First-principles data

With HSE06@PBE, we obtain for monoclinic PtS$_{3}$Se$_{3}$Sn$_{2}$ (Cm, No. 8) (biaxially strained by +1.6% in the (001) plane) a calculated band gap of 1.45 eV.

With rVV10, we obtain for CdSiSeTe2 (R3m) (-3.6% biaxial strain in the (0001) plane) (remark: doubtful: the k-mesh, or the interpolation on it, may be too coarse) a DOS within ~0.2 eV of E$_{F}$ of 0.449 states/eV per atom.

Calculations on trigonal Cs$_{2}$F$_{6}$Ti (P-3m1, No. 164) (+1.2% strain applied along the [1-100] axis) with r²SCAN yield a cell volume per atom of 18.4 A^3/atom. Measurements on unstrained Cs2F6Ti (P-3m1) find a volume of 18.59 Å³/atom (295 K, diffraction).

With SCAN, we obtain for orthorhombic Zn₂Cd₂SSeTe₂ (Pmm2, #25) (remark: doubtful: it includes the strain energy of another functional's geometry) a ΔE$_{f}$ of -0.60 eV per atom.

With PBE+U, we obtain for TiFe5O8 (R-3m) a highest spin moment of any atom of 4.190 μB.

With HSEsol, we obtain for a 2D slab of MoSeTe (remark: doubtful) a conduction band minimum below the vacuum level of 3.47 eV.

With GGA-PBE, we obtain for orthorhombic AsMn$_{2}$P (Pmc2$_{1}$, No. 26) (biaxially strained by -1.5% in the (001) plane) a length of lattice vector a of 3.255 Å, a b lattice parameter of 5.870 Å, a c of 5.384 Å, a density of 6.965 g/cm^3, a mean nearest-neighbour distance of 2.298 Å and a shortest As–neighbor distance in the first coordination shell of 2.342 Å.

Calculations on SrCaZr2O6 (Cmmm) with r²SCAN+rVV10 yield a cell volume per atom of 13.5 A^3/atom.

With GGA-PBEsol, we obtain for tetragonal BaHf$_{2}$O$_{6}$Sr (P4/mmm, No. 123) (biaxially strained by +2% in the (001) plane) (remark: doubtful) a harmonic mean of the directional hole effective masses of 1.278 m0.

Calculations on Pt with GGA-PBEsol yield a length of lattice vector a of 3.916 Å, a density of 21.57 g/cm^3 and a mean nearest-neighbour distance of 2.769 Å. Measurements on it find a = 3.924 Å (fcc) and a density of 21.4 g/cm³ (cubic).

Calculations on AgIn2 (I4/mmm) with GGA-PBE yield a DOS within ~0.2 eV of E$_{F}$ of 0.435 states/eV per atom and an average electron speed at the Fermi level of 11.46 10⁵ m/s.

Calculations on hexagonal PTa (P-6m2, No. 187) with GGA-PBE (remark: without LO-TO splitting) yield a highest-frequency Γ mode without LO–TO splitting of 358 1/cm. Measurements on PTa (I41md) find a highest zone-centre phonon of 411 cm⁻¹ (single crystal, Raman at room temperature).

With MACE-MPA-0 (machine-learned potential), we obtain for EuSnN2 (P3m1) (-3% biaxial strain in the (10-10) plane) a cell volume per atom of 17.7 A^3/atom.

With PET-OMAD-S (machine-learned potential), we obtain for tetragonal Li$_{2}$PbSn (P4/mmm, No. 123) a ΔE$_{f}$ of -0.32 eV per atom.

With r²SCAN, we obtain for monoclinic FeKSe$_{2}$ (C2/c, No. 15) (biaxially strained by +1% in the (001) plane) a maximum distance from Se to its first-shell neighbors of 2.367 Å and a lattice strain Δd/d$_{0}$ of the (001) planes of -0.353 %.

With r²SCAN, we obtain for cubic Au$_{7}$Fe (Im-3m, No. 229) a net magnetization of 0.42 μB/atom.

Calculations on tetragonal C$_{2}$TaV (P4/mmm, No. 123) with GGA-PBE yield a DOS within ~0.2 eV of E$_{F}$ of 0.495 states/eV per atom and an average electron speed at the Fermi level of 5.274 10⁵ m/s.

With GGA-PBE, we obtain for tetragonal BaMnSb$_{2}$ (I4/mmm, No. 139) a length of lattice vector a of 4.467 Å, a c of 24.63 Å, a density of 5.890 g/cm^3, a mean nearest-neighbour distance of 3.055 Å, a shortest Mn–neighbor distance in the first coordination shell of 2.736 Å and a maximum distance from Mn to its first-shell neighbors of 2.736 Å. When it is measured, a = 4.53, c = 24.34 Å (D023).

With DFT-LDA, we obtain for Sc2Ge2Te5 (P-3m1) (+0.8% biaxial strain in the (10-10) plane) a cell volume per atom of 27.5 A^3/atom.

With TPSS, we obtain for tetragonal Co$_{3}$FeNi$_{3}$Pt (P-4m2, No. 115) (remark: doubtful: it includes the strain energy of another functional's geometry) a ΔE$_{f}$ of -0.04 eV per atom.

With PET-OMat-S (machine-learned potential), we obtain for hexagonal Mo$_{2}$Se$_{8}$TaV (P-6m2, No. 187) (remark: doubtful: it includes the strain energy of another functional's geometry) a ΔE$_{f}$ of -0.69 eV per atom.

With SevenNet-0 (machine-learned potential), we obtain for tetragonal Nd$_{2}$O$_{4}$Zn (I4/mmm, No. 139) a bulk modulus of 129 GPa.

With rev-vdW-DF2, we obtain for tetragonal NiO (P4/nmm, No. 129) a DOS within ~0.4 eV of E$_{F}$ of 0.862 states/eV per atom and a highest zone-center phonon frequency of the computed cell of 607.4 1/cm.

Calculations on Fe5B2Ge (I4/mcm) with PET-OMat-S (machine-learned potential) yield a bulk modulus of 171 GPa.

Calculations on monoclinic AlNbO$_{4}$ (+1% strain applied along the [100] axis) with GGA-PBE (remark: doubtful) yield an electron effective mass m* of 1.44 m0.

With GGA-PBEsol, we obtain for BaRu3O6 (R3m) (on the lattice of BaNb3O6) a DOS within ~0.2 eV of E$_{F}$ of 0.683 states/eV per atom.

Calculations on tetragonal MgSb$_{4}$Zn$_{5}$ (P-42m, No. 111) with GGA-PBE yield a cell volume per atom of 26.5 A^3/atom.

With GGA-PBEsol, we obtain for MgBe2H6 (C222) a calculated E$_{g}$^dir of 5.243 eV.

With GGA-PBEsol, we obtain for hexagonal HgLa$_{2}$ (P6$_{3}$/mmc, No. 194) a calculated band gap of 0.00 eV.

With DFT-LDA, we obtain for GaBNAs (P-6m2) (-1% uniaxial strain along [11-20]) an elastic strain energy of 1.713 meV/atom and a tension-positive uniaxial stress of -3.556 GPa.

With PET-OMAD-S (machine-learned potential), we obtain for orthorhombic CGe$_{3}$HfSi$_{3}$ (Pmm2, No. 25) (remark: without LO-TO splitting) a highest-frequency Γ mode without LO–TO splitting of 680 1/cm.

Calculations on orthorhombic GeSi (Pmna, No. 53) with GW (G0W0 from PBE) yield a calculated band gap of 0.89 eV. When Si0.5Ge0.5 (alloy, amorphous) is measured, the optical gap is 1.43 eV (film, hydrogenated a-Si,Ge:H, about 50 at.% Ge, magnetron sputtered, Tauc plot).